hybrid DFT (HSE06) gives CaTi2O4 (space group Cmcm) a free path beyond which half of the heat is carried at 300 K by the Boltzmann equation in HSE06 of 36.1 nm and a share of the heat-carrying phonons' scattering that is by four-phonon collisions at 300 K by the Boltzmann equation in HSE06 of 7.3 %. r2SCAN, for the best-conducting or the mean polarisation predicts that LaFe2Ge2 (lanthanum iron germanide) (space group I4/mmm, No. 139) (remark: above a zero of ε1 at 0.81 eV that is too damped to count) has an energy of the lowest plasmon for the best-conducting or the mean polarisation of 15.06 eV. hybrid DFT (HSE06) gives Ca3Al2O6 (space group I4/mmm) (temperature: 600) a lattice thermal conductivity in its best direction at 600 K by the Boltzmann equation in HSE06 of 4.59 W/(m K), a mean lattice thermal conductivity with one isotope of each element at 600 K by the Boltzmann equation in HSE06 of 3.91 W/(m K), a share of the heat-carrying phonons' scattering that is by four-phonon collisions at 600 K by the Boltzmann equation in HSE06 of 20.0 %, a free path beyond which half of the heat is carried at 600 K by the Boltzmann equation in HSE06 of 1.6 nm, a lattice thermal conductivity along a at 600 K by the Boltzmann equation in HSE06 of 4.59 W/(m K) and a lattice thermal conductivity along b at 600 K by the Boltzmann equation in HSE06 of 4.59 W/(m K). r2SCAN+U gives Li3Al2CrO6 (space group C2/m) a formation energy of -2.8 eV per atom. r2SCANh predicts that chalcopyrite CuGaTe2 has a magnetic moment of 0.0 μB per atom. When MoTe2 (P63/mmc) is measured, the density is 7.7 g/cm³ and the cohesive energy is 4.05 eV per atom (heats of formation). r2SCAN+rVV10 predicts that 2H-MoTe2 (space group P6_3/mmc, No. 194) has a density of 7.57 g/cm³, an energy above competing phases of -79 meV/atom and a cohesive energy of 3.98 eV/atom. r2SCAN+rVV10 gives Y4S5 (yttrium sulfide) (space group I4/m, No. 87) a formation energy of -2.4 eV per atom. strained cells' levels (r2SCAN, without spin-orbit coupling) predicts that Mg4SSe3 (space group R3m, No. 160) has an electrons' deformation potential of 2.9 eV. Boltzmann equation in r2SCAN+rVV10 predicts that BiSb (bismuth antimonide) (space group R3m, No. 160) has a share of the lattice thermal conductivity that is tunnelling between modes at 300 K by the Boltzmann equation in r2SCAN of 0.68 % and a mean width of the phonons, as a share of their frequency, in r2SCAN with dispersion forces at 300 K of 1.0 %. hybrid DFT (HSE06) gives AlGeAs (space group R3m) a calculated least direct gap of 1.43 eV. DFT (r2SCAN) predicts that NaMnTiTe4 (space group Pm) has a volume of 30 Å³ per atom. DFT (r2SCAN) predicts that Rh3Al2B2 (rhodium aluminum boride) (space group Cmmm, No. 65) has a shear modulus of 70 GPa and a Young's modulus of 189 GPa. derived from AMSET without the carriers' screening of phonons (r2SCAN's bands fitted to HSE06's, with spin-orbit coupling), and from the phonons' Boltzmann equation (r2SCAN+rVV10) predicts that NaCuSe2 (sodium copper selenide) (space group P2_1/c, No. 14) (temperature: 600, bands: hse06, carriers: electrons, doping: 19) has a peak figure of merit with electrons at 600 K for the lattice scaled from 300 K of 0.749. When AgNO3 (orthorhombic, Pbca) is measured, the density is 4352 kg/m³ (293 K). r2SCANh predicts that AgNO3 (space group R3m, No. 160) has a calculated least direct gap of 3.82 eV, a calculated band gap with spin-orbit coupling of 3.10 eV, a density of 4.61 g/cm³ and an energy above competing phases of 21 meV/atom. DFT (r2SCAN) predicts that HfTe4 (hafnium telluride) (space group P4/mcc, No. 124) has a formation energy of -0.6 eV per atom. Boltzmann equation in r2SCAN+U predicts that Mg2MnNb2O8 (magnesium manganese niobium oxide) (space group C2/c, No. 15) has a share of the lattice thermal conductivity that is tunnelling between modes at 300 K by the Boltzmann equation in r2SCAN+U of 13.00 % and a mean width of the phonons, as a share of their frequency, at 300 K by the Boltzmann equation in r2SCAN+U of 1.80 %. r2SCAN+U+rVV10 predicts that FeIrBr6 (iron iridium bromide) (space group C2, No. 5) has a bulk modulus of 21 GPa. DFT (r2SCAN) predicts that intermetallic AuZn2 (space group I4/mmm, No. 139) has a volume of 15 Å³ per atom. r2SCAN with the coupling to phonons predicts that CaHfPt2 (space group P4/mmm) has a Sommerfeld coefficient γ in r2SCAN of 6.61 mJ/(mol K²). Measurements on LaB3O6 (C2/c) find a density of 4.2 g/cm³ (single crystal, X-ray density, X-ray diffraction). r2SCANh gives LaB3O6 (space group C2/c) a calculated least direct gap of 6.93 eV, a calculated band gap with spin-orbit coupling of 6.91 eV, a density of 4.23 g/cm³ and an energy above competing phases of 7 meV/atom. PBE0 predicts that CaY2O4 (calcium yttrium oxide) (space group Pnma, No. 62) has a static dielectric constant of 24. Boltzmann equation in the hybrid HSE06 predicts that wolframite InNbO4 has a share of the lattice thermal conductivity that is tunnelling between modes at 300 K by the Boltzmann equation in HSE06 of 4.33 %, a ratio of the best direction's lattice thermal conductivity to the worst's at 300 K by the Boltzmann equation in HSE06 of 1.84, a lattice thermal conductivity in its worst direction at 300 K by the Boltzmann equation in HSE06 of 6.38 W/(m K), a mean width of the phonons, as a share of their frequency, at 300 K by the Boltzmann equation in HSE06 of 1.80 % and a mean lattice thermal conductivity in HSE06 at 300 K of 9.18 W/(m K). r2SCAN, with independent particles gives Zr3Sb (zirconium antimonide) (space group I-4, No. 82) a film's extinction coefficient k at 365 nm of 2.12 and a film's refractive index n at 365 nm of 2.48. phonons alone in r2SCAN, at 300 K gives TiNb2C3 (space group C2/m) a mean free path of electrons at 300 K in r2SCAN, with any correction for spin-orbit coupling of 4.6 nm and a phonon-limited resistivity at 300 K of 22.86 μΩ cm. DFT (r2SCAN) predicts that Ni3PtSi4 (nickel platinum silicide) (space group P2_1/m, No. 11) has a plasma energy in r2SCAN of 4.60 eV, a resistivity at 300 K of a square wire 8 nm wide in r2SCAN of 22.7 μΩ cm, a phonon-limited resistivity at 77 K by Ziman's formula of 2.22 μΩ cm, a Drude lifetime of the electrons at 300 K in r2SCAN of 13.9 fs, a rise of the phonon-limited resistivity with temperature at 300 K in r2SCAN of 0.380 % per K and a ratio of the highest to the lowest resistivity by direction in r2SCAN of 1.70. r2SCANh predicts that Sr3NbO6 (space group P21/c) (remark: the magnetic order is undecided) has a largest atomic moment of 0.26 μB, a magnetisation of 0.08 T and a lead of parallel spins over the best other order of 1 meV per magnetic atom. Boltzmann equation in r2SCAN+rVV10, with Se's mass set to 32.1 gives HgSSeZn (space group R3m, No. 160) (temperature: 300, mass of: Se, mass: 32.1) a mean lattice thermal conductivity at 300 K by the Boltzmann equation in r2SCAN, with one element's mass changed of 1.74 W/(m K), a lattice thermal conductivity in its best direction at 300 K by the Boltzmann equation in r2SCAN, with one element's mass changed of 2.12 W/(m K), a lattice thermal conductivity in its worst direction at 300 K by the Boltzmann equation in r2SCAN, with one element's mass changed of 0.99 W/(m K), a ratio of the best direction's lattice thermal conductivity to the worst's at 300 K by the Boltzmann equation in r2SCAN, with one element's mass changed of 2.14, a mean lattice thermal conductivity with one isotope of each element at 300 K by the Boltzmann equation in r2SCAN, with one element's mass changed of 1.79 W/(m K) and a mean width of the phonons, as a share of their frequency, at 300 K by the Boltzmann equation in r2SCAN, with one element's mass changed of 4.70 %. hybrid DFT (HSE06) predicts that Zn2HfO4 (zinc hafnium oxide) (space group C2/m, No. 12) has a static dielectric constant of 14. DFT (r2SCAN) gives K5Na3Nb5O24W3 (space group P1, No. 1) (remark: the magnetic order is undecided) a largest atomic moment of 0.05 μB, a magnetisation of 0.01 T, a size of the spin polarisation at Fermi level of 2 % and a lead of parallel spins over the best other order of 1 meV per magnetic atom. In experiments on SrS2 (C2/c), the band gap is 2.47 eV (nanostructure, diffuse reflectance). hybrid DFT (HSE06) predicts that SrS2 (space group I4/mcm) has a calculated band gap of 2.4 eV. r2SCAN+rVV10 gives the (110) face of AsBr6HgRb2 (space group Fm-3m, No. 225) a surface energy of 0.2 J/m². Experimentally, SrSO4 (Pnma) has a shear modulus of 21.5 GPa (celestite, single crystal, 298 K, isotropic aggregate value). r2SCAN+rVV10 predicts that celestine (SrSO4) (space group Pnma) has a shear modulus of 25 GPa and a Young's modulus of 68 GPa.